First-principles data

Crystal  Symmetry  Case  Method  Remark  Result  experiment
barium gadolinium niobate double perovskite  I4/m  at the r²SCAN equilibrium geometry  hybrid DFT (HSE06)  on the structure from r²SCAN, of the electrons alone, at long wavelengths  RI 2.07; birefringence 0.0158  -
GdSi  Pnma  -  vdW-DF3-opt2  -  atomic volume 22 Å3/atom  volume 22.12 Å³/atom (diffraction)
ZrSnS3  Pnma  -  PBE0  -  lattice parameter a 9.491 Å; lattice parameter b 3.729 Å; unit-cell edge length c 14.284 Å  a = 9.188, b = 3.717, c = 13.839 Å (295 K, diffraction, on the paper's own axes)
gadolinium orthoferrite (GdFeO3)  Pnma  -  hybrid DFT (HSE06)  -  spin moment of gadolinium 6.87 μB; spin moment of iron 3.98 μB  -
bismuth copper oxyselenide (BiCuOSe)  P4/nmm  -  r²SCANh  -  effective isotropic shear modulus μ 35.7 GPa; aggregate Young's modulus 94.6 GPa; orientation-averaged Poisson's ratio 0.324; elastic stiffness constant C11 162 GPa; elastic stiffness constant C12 68.0 GPa; elastic stiffness constant C13 62.7 GPa  Young's modulus 78.8 GPa (powder, 300 K), Poisson's ratio 0.25 (298 K)
CuMnO2  C2/m  -  PBE+D3  -  spin moment of manganese 3.09 μB  ordered moment 3.03 μB (for Mn, roughly, at 4 K, by neutron diffraction, on a powder)
K2PdSe10  Pbam  -  rVV10  -  atomic volume 30 Å3/atom  -
calcite-type vanadium borate  -  -  PBE+D3  -  atomic volume 9 Å3/atom  volume 8.64 Å³/atom (diffraction)
orthorhombic YF3  Pnma  -  vdW-DF3-opt2  -  lattice parameter a 6.381 Å; lattice parameter b 6.870 Å; unit-cell edge length c 4.376 Å  a = 6.367, b = 6.858, c = 4.393 Å (orthorhombic beta-YF3 type, 293 K, Pnma setting, X-ray diffraction, on the paper's own axes)
molybdenum (Mo)  -  -  optB88-vdW  -  longitudinal wave velocity v_l 6.42 km/s; transverse sound velocity 3.38 km/s; Θ_D 447 K  longitudinal speed of sound 6.19 km/s (bcc, 293.15 K), transverse speed of sound 3505 m/s (293 K), Debye temperature 379 K (calorimetric)
SmAlO3  Pnma  -  r²SCAN0  -  ion-clamped dielectric constant 3.78  -
AlVTe2O8  P21/c  on the r2SCAN+rVV10 structure  mTASK  -  calculated E_g 3.5 eV  band gap 2.9 eV (UV-vis diffuse reflectance)
Co2FeGa  Fm-3m  -  PBE+D3  -  atomic volume 11 Å3/atom  volume 11.80 Å³/atom (diffraction)
iron aluminate (FeAl2O4)  Fd-3m  -  r²SCAN0  -  bulk modulus K 220 GPa  bulk modulus 211 GPa
stannite CZTSe  -  -  MS2  -  atomic volume 23 Å3/atom  volume 22.93 Å³/atom (diffraction)
Ba4Ge3S9Cl2  P63  -  hybrid DFT (HSE06)  -  lattice parameter a 9.936 Å; unit-cell edge length c 12.184 Å  a = 9.82, c = 12.054 Å (hexagonal)
Co3Al2Si3O12 garnet  -  -  revPBE  -  spin moment of cobalt 2.57 μB  -
rhombohedral nickel(II) sulfide  -  -  OFR2  -  E_f -0.4 eV atom⁻¹  formation enthalpy -82 kJ/mol, or -0.425 eV/atom (millerite, 298.15 K)
brucite magnesium hydroxide  P-3m1  -  B3LYP  -  atomic volume 9 Å3/atom  volume 8.20 Å³/atom (diffraction)
alpha-arsenic telluride  -  -  BLYP  it relaxed far from the starting structure  atomic volume 66 Å3/atom  volume 28.25 Å³/atom (diffraction)
rocksalt silver chloride  Fm-3m  -  DFT-PBEsol  -  calculated E_g (direct) 3.03 eV  smallest direct gap 5.1 eV (roughly, at an unstated temperature, from the absorption edge)
KTaO3  Pm-3m  -  DFT (r2SCAN)  -  effective isotropic shear modulus μ 136 GPa; aggregate Young's modulus 336 GPa; orientation-averaged Poisson's ratio 0.235; elastic stiffness constant C11 468 GPa; elastic stiffness constant C12 83.0 GPa; elastic stiffness constant C13 83.0 GPa  shear modulus 124 GPa, Young's modulus 316 GPa, Poisson's ratio 0.27, C11 431 GPa (cubic, single crystal, 298 K), C12 103 GPa (cubic, single crystal, 298 K)
L12 YPt3  Pm-3m  -  r²SCAN+rVV10  -  atomic volume 17 Å3/atom  volume 16.93 Å³/atom (diffraction)
Re2P  Pnma  -  r²SCAN0  -  bulk modulus K 353 GPa  bulk modulus 304 GPa (powder)
rhombohedral CsGeBr3  R3m  on the r2SCAN+rVV10 structure  G0W0@r²SCAN  -  calculated E_g 2.2 eV  -
vanadium aluminum carbide MAX phase  P63/mmc  -  DFT-PBEsol  -  elastic stiffness constant C33 341 GPa; elastic stiffness constant C44 158 GPa; elastic stiffness constant C66 142 GPa  -
andradite (Ca3Fe2Si3O12)  -  -  PBE+U  -  lattice parameter a 12.196 Å  a = 12.059 Å (andradite)
half-Heusler yttrium platinum antimonide  -  at the r²SCAN equilibrium geometry  DD-r²SCANH  -  calculated E_g (direct) 0.68 eV  band gap 0.16 eV (high-temperature resistivity)
osmium (Os)  P63/mmc  -  DFT (LDA)  -  elastic stiffness constant C33 919 GPa; elastic stiffness constant C44 282 GPa; elastic stiffness constant C66 283 GPa  C33 819.9 GPa (single crystal, 300 K), C44 259.2 GPa (single crystal, 300 K), C66 268 GPa (single crystal)
Na2Ti2Sb2O  I4/mmm  -  DFT-PBEsol  in its own antiferromagnetic order  magnetization M 0.0 Bohr magnetons per atom  -
silver gallium telluride (AgGaTe2)  I-42d  -  B3LYP  -  calculated E_g (direct) 1.16 eV  band gap 1.32 eV (chalcopyrite, 298 K, direct)
calcite calcium carbonate  R-3c  -  DFT (LDA)  -  elastic stiffness constant C33 94.1 GPa; elastic stiffness constant C44 38.4 GPa; elastic stiffness constant C66 49.4 GPa  C33 84 GPa (calcite), C44 32.69 GPa (calcite, single crystal, 300 K), C66 43.3 GPa (calcite, single crystal)